Calculated properties

orthorhombic ThPd in #62, ε_biax = +0.5% in the (001) plane by r²SCAN => lattice constant a 7.344 angstrom, lattice constant b 4.597 angstrom, c 5.801 angstrom, D_calc 11.48 g/cm³, mean distance to the closest neighbouring atom 2.983 angstrom, minimum distance from Th to its nearest neighbors 3.010 angstrom; vs measured: ThPd (Pnma): a = 7.249, b = 4.571, c = 5.856 Å (diffraction, on the paper's own axes)
rhombohedral InSbNi2O6 in #146, ε_biax = -1% in the (0001) plane by PBEsol => lattice constant a 5.152 angstrom, c 14.14 angstrom, D_calc 6.895 g/cm³, mean distance to the closest neighbouring atom 2.010 angstrom, minimum distance from In to its nearest neighbors 2.109 angstrom, maximum first-shell bond length around indium 2.260 angstrom; vs measured: unstrained InSbNi2O6 (ordered corundum derivative (Ni3TeO6 type), R3): a = 5.216, c = 14.014 Å (powder, hexagonal setting, quoted from earlier experiment)
orthorhombic EuRu2CP in #63 by PBE+U => lattice constant a 3.933 angstrom, lattice constant b 10.94 angstrom, c 7.161 angstrom
Pb2ZrTiO6 in P4/mmm, at 2.5 GPa by PBE => lattice constant a 5.721 angstrom, c 4.086 angstrom, D_calc 8.063 g/cm³, mean distance to the closest neighbouring atom 2.163 angstrom, minimum distance from Ti to its nearest neighbors 1.957 angstrom, maximum first-shell bond length around titanium 2.043 angstrom
hexagonal Cr3ZnInO8 in #186 by PBE+U => lattice constant a 5.956 angstrom, c 9.735 angstrom
PtIrSi2 in Pmn21, +2% biaxial strain in the (001) plane by PBEsol => lattice constant a 3.614 angstrom, lattice constant b 5.536 angstrom, c 5.927 angstrom, D_calc 12.42 g/cm³, mean distance to the closest neighbouring atom 2.412 angstrom, minimum distance from Pt to its nearest neighbors 2.412 angstrom
orthorhombic Ba3HfTi2O9 in #38 by PBEsol => lattice constant a 4.058 angstrom, lattice constant b 17.12 angstrom, c 5.711 angstrom, D_calc 6.946 g/cm³, mean distance to the closest neighbouring atom 2.139 angstrom
trigonal IrRh2 in #164 by PBE => lattice constant a 2.719 angstrom, c 6.671 angstrom, D_calc 15.48 g/cm³, mean distance to the closest neighbouring atom 2.715 angstrom, minimum distance from Ir to its nearest neighbors 2.715 angstrom, maximum first-shell bond length around iridium 2.719 angstrom
rhombohedral ScLaBiFeO6 in #146, ε_biax = +2.4% in the (0001) plane by PBEsol => lattice constant a 5.792 angstrom, c 13.50 angstrom, D_calc 6.918 g/cm³, mean distance to the closest neighbouring atom 2.096 angstrom, minimum distance from O to its nearest neighbors 1.961 angstrom, maximum first-shell bond length around oxygen 2.404 angstrom
trigonal NbMoSe2S2 in #156, -1% strain applied along the [1-100] axis by PBE+D3(BJ) => lattice constant a 3.264 angstrom, c 12.31 angstrom, D_calc 5.967 g/cm³, mean distance to the closest neighbouring atom 2.468 angstrom, minimum distance from Mo to its nearest neighbors 2.410 angstrom, maximum first-shell bond length around molybdenum 2.539 angstrom
inverse spinel MgGa2O4 in Imma, -1.6% uniaxial strain along [010] by r²SCAN => lattice constant a 5.820 angstrom, lattice constant b 5.804 angstrom, c 8.304 angstrom, D_calc 5.393 g/cm³, mean distance to the closest neighbouring atom 1.903 angstrom, minimum distance from Ga to its nearest neighbors 1.847 angstrom; vs measured: unstrained MgGa2O4 (spinel, Fd-3m): density 5.298 g/cm³ (X-ray density)
trigonal Mg2ZnO3 in #164, -2% strain applied along the [0001] axis by PBEsol => lattice constant a 3.010 angstrom, c 7.162 angstrom, D_calc 4.787 g/cm³, mean distance to the closest neighbouring atom 2.099 angstrom, minimum distance from O to its nearest neighbors 2.090 angstrom, maximum first-shell bond length around oxygen 2.129 angstrom
CdInAlS4, sheet by PBE => lattice constant a 3.889 angstrom, mean distance to the closest neighbouring atom 2.395 angstrom, vertical distance between the top and bottom atoms 9.525 angstrom
monoclinic HfTi2NbN4 in #10 by PBEsol => lattice constant a 5.297 angstrom, lattice constant b 3.055 angstrom, c 5.308 angstrom, D_calc 8.670 g/cm³, mean distance to the closest neighbouring atom 2.144 angstrom, cell angle beta (conventional cell) 109.3 deg
ZnAl in Cm, -1% biaxial strain in the (001) plane by PBE => lattice constant a 9.282 angstrom, lattice constant b 2.805 angstrom, c 7.977 angstrom, D_calc 4.862 g/cm³, mean distance to the closest neighbouring atom 2.787 angstrom, minimum distance from Zn to its nearest neighbors 2.768 angstrom
orthorhombic In5N2P3 in #44, -0.75% strain applied along the [100] axis by PBEsol => lattice constant a 3.854 angstrom, lattice constant b 19.79 angstrom, c 5.449 angstrom, D_calc 5.554 g/cm³, mean distance to the closest neighbouring atom 2.309 angstrom, minimum distance from P to its nearest neighbors 2.488 angstrom